Within r²SCAN+rVV10, SrCaMgP₂ (Cmc2₁) is found to have a density of 2.89 g/cm³, an energy above competing phases of -20 meV/atom and a cohesive energy of 3.89 eV/atom.

SmPtGa (Pnma) was studied in r2SCAN meta-GGA, where its volume equals 20 Å³/atom.

monoclinic copper germanium sulfide (Cc) was studied in r2SCAN meta-GGA, where its lattice thermal conductivity in its best direction at 300 K by the Boltzmann equation in r2SCAN equals 6.47 W/(m K).

Within r²SCAN+rVV10, RuRh2 (I4/mmm) is found to have a volume of 14 Å³/atom.

Within r2SCAN meta-GGA, Ti₃Pt (Pm3̄n) is found to have a volume of 16 Å³/atom. In experiments on Ti3Pt (Pm-3n), the volume is 15.91 Å³/atom (diffraction).

Zr₄CuO₂ (Cmcm) was studied in r2SCAN meta-GGA, where its energy of formation equals -1.7 eV/atom.

Sc₂AsS (R3̄m) was studied in r2SCAN meta-GGA, where its product of λ and the phonons' mean square energy in r2SCAN, with any correction for spin-orbit coupling equals 208 meV² and its logarithmic mean energy of the phonons that couple equals 23.5 meV.

Mg₃Ga (Pm3̄m) was studied in r2SCAN meta-GGA, where its energy of formation equals -0.1 eV/atom.

ZnSb₄O₉ (P2/c) was studied in r2SCAN meta-GGA, where its mean linear thermal expansion at 300 K in the full quasi-harmonic approximation by r2SCAN equals 5.5 10⁻⁶/K, its share of the positive part of the expansion at 300 K that modes with a negative Grüneisen parameter cancel, by r2SCAN equals 5 %, its lowest thermal expansion in any direction at 300 K by r2SCAN equals -13.1 10⁻⁶/K and its highest thermal expansion in any direction at 300 K by r2SCAN equals 16.5 10⁻⁶/K.

Sc₃Sb₂Te (I4/mmm) was studied in the bands' velocities (r²SCAN, with PBEsol's spin-orbit correction), where its plasma energy in r2SCAN, with any correction for spin-orbit coupling equals 3.64 eV.

Within r²SCAN+rVV10, with independent particles, TiZnAl2 (P4/mmm) is found to have a film's extinction coefficient k at 193 nm of 3.27, a film's refractive index n at 193 nm of 1.10 and a thickness for an optical density of 3 at 193 nm of 33 nm.

ScTi₄N₅ (I4/m) was studied in r2SCAN meta-GGA, where its bulk modulus equals 278 GPa.

hexagonal zinc telluride (P6₃mc) was studied in HSE06 hybrid DFT, where its volume equals 29 Å³/atom. As measured, it has a volume of 27.59 Å³/atom (diffraction).

Within r2SCAN meta-GGA, Hf4GaGe (I422) is found to have a volume of 19 Å³/atom.

Within r2SCAN meta-GGA, perovskite sodium antimonate (Pnma) is found to have a volume of 11 Å³/atom. Measurements on it find a volume of 11.21 Å³/atom (diffraction).

Within rev-vdW-DF2, Li₅PSe₄Cl₂ (Cm) is found to have a density of 2.83 g/cm³ and an energy above competing phases of 19 meV/atom.

Within r²SCAN+rVV10, Tl₂HgSnTe₄ (I4̄2m) is found to have a lattice thermal conductivity along a at 300 K by the Boltzmann equation in r2SCAN of 0.24 W/(m K), a lattice thermal conductivity along b at 300 K by the Boltzmann equation in r2SCAN of 0.24 W/(m K), a lattice thermal conductivity along c at 300 K by the Boltzmann equation in r2SCAN of 0.43 W/(m K), a free path beyond which half of the heat is carried at 300 K by the Boltzmann equation in r2SCAN of 9.3 nm, a mean lattice thermal conductivity with one isotope of each element at 300 K by the Boltzmann equation in r2SCAN of 0.30 W/(m K) and a share of the heat-carrying phonons' scattering that is by four-phonon collisions at 300 K by the Boltzmann equation in r2SCAN of 28.0 %.

Within r²SCAN+rVV10, Na₂SnS₂(100) (Pnma) is found to have a surface energy of 0.4 J/m2.

Nb₂NiSi₂ (Immm) was studied in r2SCAN meta-GGA, where its rise of the highest Raman-active line for 1% of linear compression equals 26.5 cm⁻¹.

Within r²SCAN+rVV10, InSiAs (Imm2) is found to have a lattice thermal conductivity along a at 300 K by the Boltzmann equation in r2SCAN of 22.25 W/(m K), a lattice thermal conductivity along b at 300 K by the Boltzmann equation in r2SCAN of 14.40 W/(m K), a lattice thermal conductivity along c at 300 K by the Boltzmann equation in r2SCAN of 17.17 W/(m K), a free path beyond which half of the heat is carried at 300 K by the Boltzmann equation in r2SCAN of 219.8 nm, a mean lattice thermal conductivity with one isotope of each element at 300 K by the Boltzmann equation in r2SCAN of 18.05 W/(m K) and a share of the heat-carrying phonons' scattering that is by four-phonon collisions at 300 K by the Boltzmann equation in r2SCAN of 13.7 %.

Within GGA-PBEsol, Ta₂PdAl₃ (P6₃/mmc) is found to have a density of 9.98 g/cm³, an energy above competing phases of -30 meV/atom and a states at Fermi level of 0.26 per eV per atom.

CuCrTeO₆ (P2₁) was studied in r²SCAN+U, where its shear modulus equals 80 GPa and its Young's modulus equals 211 GPa.

La4Ir2Se (R-3m) was studied in optB86b-vdW, where its energy of formation equals -1.0 eV/atom.

AlB (R3m) was studied in r2SCAN meta-GGA, where its bulk modulus equals 138 GPa.

Within HSE06 hybrid DFT, half-Heusler LiGaSi is found to have a computed band gap of 0.5 eV.

Within PBEsol, from the optical spectrum, Sc4O (Cmce) (wavelength: 633, thickness: 10) is found to have a plasma energy of the free electrons of 2.45 eV.

Within r²SCAN+rVV10, the (100) surface of NaAsTe2 (C2) is found to have a surface energy of 0.2 J/m2.

Within AMSET without the carriers' screening of phonons (r²SCAN's bands fitted to HSE06's, with spin-orbit coupling), Ga₂Te₂Se (Cc) is found to have a mobility of holes at 600 K by AMSET of 23 cm²/(V s), a peak power factor with holes at 600 K by AMSET of 9.7 μW/(cm K²), a Seebeck coefficient with 10¹⁹ holes per cm³ at 600 K by AMSET of 350 μV/K, a peak figure of merit with holes at 600 K for an assumed lattice of 0.39, a mobility of holes at 600 K by AMSET along the second-best axis of 25 cm²/(V s) and a rate at which polar phonons scatter holes in the pure crystal at 600 K of 113.6 per ps.

Mg₂IrSn(101̄2) (P6₃/mmc) was studied in r2SCAN meta-GGA, where its surface energy equals 1.2 J/m2.

Within r²SCANh, garnet-type Ca₃In₂Si₃O₁₂ is found to have a net moment of 0.0 μB/atom.

Within r²SCAN+rVV10, Ca₃Ta₆O₁₁ (P3̄m1) is found to have a net moment of 0.0 μB/atom.

Within r²SCAN+rVV10, AgCd2InSe4 (Cm) is found to have a net moment of 0.0 μB/atom.